First-principles data

Crystal; Symmetry; Theory; Remark; Maximum zone-center phonon frequency (no LO-TO splitting) [1/cm]; expt.
InPtAl5; No. 123; MACE-MPA-0 (machine-learned potential); without LO-TO splitting; 281; -
HfFeIrAl; No. 216; DFT (r2SCAN); without LO-TO splitting; 297; -
Si7C; Pmm2; DFT (r2SCAN); without LO-TO splitting; 700; -
GeSe; No. 156; r²SCAN+rVV10; "doubtful: it relaxed to a cell whose proportions differ from the given one's by over 8%; without LO-TO splitting"; 267; GeSe (gamma, hexagonal layered, P63mc): highest zone-centre phonon 269 cm⁻¹ (Raman spectroscopy)